{"compound": "Sc7Cl10", "space_group": "C2/m", "system": "biaxial ε∥ = -0.5%, (001) plane", "method": "r2SCAN", "calculated energy band gap [eV]": 0.00}
{"compound": "chalcopyrite MgSiP2", "system": "biaxial ε∥ = +3%, (001) plane", "method": "HSE06@PBE", "calculated energy band gap [eV]": 1.78, "measured": "unstrained MgSiP2 (chalcopyrite, I-42d): band gap = 2.03 eV (298 K, pseudodirect, E perpendicular to c, photoconductivity)"}
{"compound": "rock salt NbC", "method": "PBEsol+SOC", "calculated energy band gap [eV]": 0.00, "measured": "band gap = 0 eV (a metal, no gap)"}
{"compound": "Cs2YAgCl6", "space_group": "P4/mmm", "system": "P4/mmm site ordering, fraction of unlike pairs = 33%", "method": "HSE06@PBE", "calculated energy band gap [eV]": 2.05}
{"compound": "ordered Ge0.25Si0.75O2", "space_group": "P3", "method": "HSE06", "calculated energy band gap [eV]": 6.43}
{"compound": "TiSi2O6", "space_group": "C222", "system": "biaxial ε∥ = +2.4%, (100) plane", "method": "HSE06", "calculated energy band gap [eV]": 5.82}
{"compound": "CuAlS2", "space_group": "I-42d", "system": "on the lattice of CuAlSe2", "method": "TASK", "calculated energy band gap [eV]": 2.03, "measured": "unstrained CuAlS2 (chalcopyrite, I-42d): band gap = 3.49 eV (300 K, direct, electroreflectance)"}
{"compound": "ordered Ga0.5Al0.5Sb", "space_group": "Cm", "system": "uniaxially strained by -0.8% along [001]", "method": "PBE0@PBE", "calculated energy band gap [eV]": 1.50}
{"compound": "orthorhombic KNbO3", "system": "initial space group Amm2", "method": "HSE06@PBE", "calculated energy band gap [eV]": 3.83}
{"compound": "ordered In0.75Ga0.25P0.5As0.5", "space_group": "Cm", "system": "uniaxially strained by -0.5% along [010]", "method": "LDA", "remark": "doubtful: the gap is so narrow that the bands may be crossed or inverted", "calculated energy band gap [eV]": 0.09}
{"compound": "NiAgIn", "space_group": "P3m1", "system": "uniaxially strained by -2% along [1-100]", "method": "PBE", "calculated energy band gap [eV]": 0.00}
{"compound": "ZrVW", "space_group": "Imma", "system": "+2.4% biaxial strain parallel to (010), zero out-of-plane strain", "method": "PBEsol", "calculated energy band gap [eV]": 0.00}
{"compound": "Na4HgAs2", "space_group": "R-3m", "method": "mBJ", "calculated energy band gap [eV]": 1.67}
{"compound": "NaAg4Sb2", "space_group": "R-3m", "method": "vdW-DF-C09", "calculated energy band gap [eV]": 0.00}
{"compound": "GeSb2SeTe3", "system": "sheet, +3.6% uniaxial strain in its plane, at right angles to a shortest lattice vector, other dimensions held", "method": "GLLB-SC", "calculated energy band gap [eV]": 0.80}
{"compound": "BaAl2ZrO6", "space_group": "R32", "method": "HSE06@PBE", "calculated energy band gap [eV]": 5.00}